{"formula": "Hf2Ti2NbN5", "sg": "Cm", "case": "+2% uniaxial strain along [001]", "xc": "DFT-PBEsol", "density of states within about 0.2 eV of the Fermi energy [states/eV per atom]": 0.320, "E_strained − E_unstrained [meV/atom]": 6.186, "uniaxial stress (tension positive) [GPa]": 9.290}
{"formula": "ordered Ba0.8Ca0.2O", "sg": "I4/mmm", "xc": "rigid-ion Morse (force field)", "V/N [Å³ per atom]": 19.5}
{"formula": "Ga2NAs", "sg": "P-4m2", "xc": "mBJ", "theoretical energy band gap [eV]": 0.00}
{"formula": "vacancy-ordered double perovskite rubidium hexachlorostannate(IV)", "sg": "Fm-3m", "xc": "r2SCAN0", "theoretical energy band gap [eV]": 4.87, "expt.": "optical gap = 4.42 eV (powder, diffuse reflectance)"}
{"formula": "ordered Mg0.5Zn0.5Se", "sg": "P3m1", "xc": "TASK", "theoretical direct band gap [eV]": 3.433}
{"formula": "gold", "sg": "Fm-3m", "xc": "SevenNet-l3i5 (machine-learned potential)", "compression modulus [GPa]": 139, "expt.": "bulk modulus = 172 GPa (298 K, adiabatic, polycrystalline average)"}
{"formula": "CdO", "sg": "Fm-3m", "xc": "SCAN", "V/N [Å³ per atom]": 13.0, "expt.": "volume = 12.95 Å³/atom (diffraction)"}
{"formula": "enargite Cu3AsS4", "case": "(001) in-plane biaxial strain of +1.5%", "xc": "PBE+D3", "theoretical energy band gap [eV]": 0.00, "expt.": "unstrained Cu3AsS4 (enargite, Pmn21): band gap = 1.3 eV"}
{"formula": "NaCrN2", "sg": "I-42d", "case": "(001) in-plane biaxial strain of -1.6%", "xc": "DFT-PBE", "ε_zz (z normal to the (001) plane) [%]": 1.904}
{"formula": "Co2GaAl", "sg": "P4/mmm", "case": "+1% uniaxial strain along [110]", "xc": "DFT-PBE", "lowest ω_opt(Γ) (< 0 if imaginary) [cm^-1]": 179.0}
{"formula": "LaYAl2O6", "sg": "I-42m", "case": "(001) in-plane biaxial strain of +2.4%", "xc": "PET-OMat-S (machine-learned potential)", "E_strained − E_unstrained [meV/atom]": 11.18, "average of the two in-plane principal stresses (tension taken as positive) [GPa]": 6.629}
{"formula": "TaNb2N3", "sg": "P-3m1", "xc": "DFT-PBE", "density of states within about 0.2 eV of the Fermi energy [states/eV per atom]": 0.456}
{"formula": "MgSn3O4", "sg": "P4mm", "xc": "HSE06@PBE", "theoretical direct band gap [eV]": 2.426}
{"formula": "VMo3Ge4Si4", "sg": "Imm2", "case": "(001) in-plane biaxial strain of +2.4%", "xc": "DFT (LDA)", "density of states within about 0.4 eV of the Fermi energy [states/eV per atom]": 0.315}
{"formula": "rock-salt ZrN", "sg": "Fm-3m", "xc": "DFT-PBEsol", "density of states within about 0.2 eV of the Fermi energy [states/eV per atom]": 0.324, "average v_F [10⁵ m/s]": 10.41}
{"formula": "IrCu", "sg": "R-3m", "case": "in the CoCu lattice", "xc": "DFT-PBEsol", "mean nearest-neighbour distance [Å]": 2.461, "⟨d⟩ from the Ir site to its 12 NNs [Å]": 2.487}